Computed values

Formula	Symmetry	System	Theory	Remark	Result	expt.
AgInSe2	R-3m	+0.8% uniaxial strain along [1-100]	LDA	-	average DOS within approximately ±0.2 eV of the Fermi level 0.376 states/eV per atom; average band velocity magnitude at E_F 4.917 10⁵ m/s	-
CsBr	F-43m	-	PBE+D4+SOC	doubtful: it includes the strain energy of another functional's geometry	formation energy from the elements -1.83 eV per atom	CsBr (CsCl type, Pm-3m): formation enthalpy = -408.8 kJ/mol (298 K)
HfZrNb2N4	Pmm2	+2% biaxial strain in the (001) plane	r²SCAN	-	average DOS within approximately ±0.2 eV of the Fermi level 0.421 states/eV per atom; strain energy per atom 16.61 meV atom⁻¹; mean in-plane normal stress in the tension-positive convention 11.70 GPa	-
Fe2CoPt2	I4mm	-	PET-OMat-S (machine-learned potential)	-	softest optical mode frequency at q = 0 (negative if unstable) 77.33 1/cm	-
Li2NbAsO6	R3	-	SevenNet-l3i5 (machine-learned potential)	without LO-TO splitting	maximum zone-center phonon frequency (no LO-TO splitting) 717 1/cm	-
BiSb3Te6	R3m	-3.6% uniaxial strain along [1-100]	PBE+D3(BJ)	-	volume per atom 31.6 A^3/atom	-
Cs2RbBiF6	Fm-3m	+0.8% biaxial strain in the (001) plane	r²SCAN	-	calculated E_g (direct) 5.435 eV	-
NbWTi2O8	Cm	-	r²SCAN	-	average DOS within approximately ±0.4 eV of the Fermi level 0.150 states/eV per atom	-
Na2Au2TeSe	P4mm	at 1 GPa	r²SCAN	-	volume per atom 22.7 A^3/atom	-
YAH (YAlO3)	-	-1.6% uniaxial strain along [1-100]	r²SCAN	-	electron effective mass 0.41 m₀	-
Cr3Si	Fm-3m	+3% biaxial strain in the (110) plane	PBEsol	doubtful	magnetic moment 0.37 μB/atom	-
ScAlN2	Pna21	-	r2SCAN0	-	calculated VBM–CBM gap 5.41 eV	-
ReMoSe2S2	P3m1	-	PET-MAD-S 1.6 (machine-learned potential)	doubtful: it includes the strain energy of another functional's geometry	formation energy from the elements -0.53 eV per atom	-
Mn6WO12	R-3	-	PBE+U	-	formation energy from the elements -2.01 eV per atom	-
AlB2-type HfB2	-	-	r²SCAN	without LO-TO splitting	maximum zone-center phonon frequency (no LO-TO splitting) 819 1/cm	-
Ba2MnVO6	Pmm2	-3% biaxial strain in the (001) plane	CHGNet 0.3.0 (machine-learned potential)	-	strain energy per atom 11.23 meV atom⁻¹; mean in-plane normal stress in the tension-positive convention -4.091 GPa	-
WMoSe4	P-6m2	+2% biaxial strain in the (0001) plane, other dimensions held	rev-vdW-DF2	-	calculated E_g (direct) 1.104 eV	unstrained WMoSe4 (alloy, P63/mmc): smallest direct gap = 1.6 eV (80 K, reflectance)
RbAu	Pm-3m	-4.5% biaxial strain in the (001) plane	PBE	-	strain energy per atom 11.70 meV atom⁻¹; mean in-plane normal stress in the tension-positive convention -1.126 GPa	-
wurtzite ZnO	P63mc	-	PBEsol+D3	-	G_H 42.40 GPa; VRH Young's modulus 117.4 GPa; ΔE relative to P42/mnm -47.51 meV atom⁻¹; Poisson's ratio (Hill) 0.384; polycrystalline longitudinal elastic wave velocity v_l 6.234 km/s	shear modulus = 44.2 GPa, Young's modulus = 124 GPa (wurtzite, Voigt average from measured single-crystal stiffnesses), Poisson's ratio = 0.36 (polycrystal, 298 K), longitudinal speed of sound = 6.37 km/s (303 K)
Cd3PbSe4	Amm2	-	PBEsol	-	formation energy from the elements -0.45 eV per atom	-
PbAl7	R-3m	-	PET-MAD-S 1.6 (machine-learned potential)	without LO-TO splitting	maximum zone-center phonon frequency (no LO-TO splitting) 359 1/cm	-
LiBiO3	R-3	-	PW91	-	calculated E_g (direct) 1.434 eV	LiBiO3 (Pccn): optical gap = 1.8 eV (diffuse reflectance)
Sb2Te3	R-3m	+4.5% uniaxial strain along [11-20], other dimensions held	LDA	-	calculated VBM–CBM gap 0.00 eV	unstrained Sb2Te3 (rhombohedral, R-3m): band gap = 0.3 eV
TaN	Fm-3m	on the lattice of VN	r²SCAN	-	calculated VBM–CBM gap 0.00 eV	unstrained TaN (ε, hexagonal, P-62m): band gap = 0 eV (a metal, no gap)